PBEsol gives Cu2ZnBr4 (P-42m) a calculated bandgap energy of 1.10 eV.
PET-OMAD-S (machine-learned potential) predicts that orthorhombic Zn-Ta-Pt compound ZnTaPt₂ (Pmm2, #25) (remark: without LO-TO splitting) has a highest-frequency Γ mode without LO–TO splitting of 192 1/cm.
PBEsol gives tetragonal Br₄Cs₂I₂Sn (I4/mmm, #139) (remark: doubtful) an average high-frequency dielectric constant of 4.155 and a zero-frequency electronic refractive index (directional average) of 2.038.
PBEsol predicts that tetragonal Nb-Co-Ga compound NbCoGa₂ (P4/mmm, #123) (at the lattice parameters of VCoGa₂) has a magnetic moment of 0.05 Bohr magnetons per atom.
MACE-MPA-0 (machine-learned potential) gives orthorhombic Zr₃InB₄ (zirconium indium boride) (Pmmm, #47) a bulk modulus of 137 GPa.
PBEsol predicts that Ru8Ga (I4/mmm) (on the lattice of Cu8Ga) (remark: without LO-TO splitting) has a highest-frequency Γ mode without LO–TO splitting of 342 1/cm.
HSE06 gives rhombohedral Ca-Pd-Sn compound CaPd₂Sn (R3̄m, #166) a near-Fermi-level density of states (DOS, window half-width ≈ 0.2 eV) of 0.397 states/eV per atom, a mean Fermi velocity ⟨vF⟩ of 8.518 10⁵ m/s, a Voigt–Reuss–Hill shear modulus of 30.43 GPa, a VRH Young's modulus of 76.44 GPa, a stiffness matrix element C11 of 157.9 GPa and a stiffness matrix element C12 of 72.15 GPa.
r2SCAN+rVV10 predicts that tetragonal Cr-Cu-Pd compound CrCu₂Pd (P4/mmm, #123) (at the lattice parameters of CrPt₂Pd) has a near-Fermi-level density of states (DOS, window half-width ≈ 0.2 eV) of 0.479 states/eV per atom, a mean Fermi velocity ⟨vF⟩ of 4.629 10⁵ m/s, a spin polarisation near the Fermi level of 56.91 % and a maximum atom-resolved spin moment of 3.765 Bohr magnetons.
PET-OMat-S+D3(BJ) (machine-learned potential) gives cubic LiRbKSb (lithium rubidium potassium antimonide) (F4̄3m, #216) (remark: without LO-TO splitting) a highest-frequency Γ mode without LO–TO splitting of 140 1/cm.
PBEsol gives tetragonal CuInS₄Si (I4̄, #82) an effective mass of electrons of 0.26 m0.
In the lab, ZrSi2 (Cmcm) shows a resistivity of 35 μΩ cm and a resistivity of 35 μΩ cm (295 K). PBEsol predicts that ZrSi2 (P6222) has a phonon-limited in-plane resistivity ρab at 300 K of 23.64 micro-ohm cm, a phonon-limited resistivity along the c axis at 300 K of 33.39 micro-ohm cm, an electron-phonon coupling strength λ of 0.534 and an electron mean free path (EMFP) at 300 K of 5.510 nm.
DD-r2SCANH predicts that LaScV2O8 (I-4m2) has a calculated bandgap energy of 4.95 eV.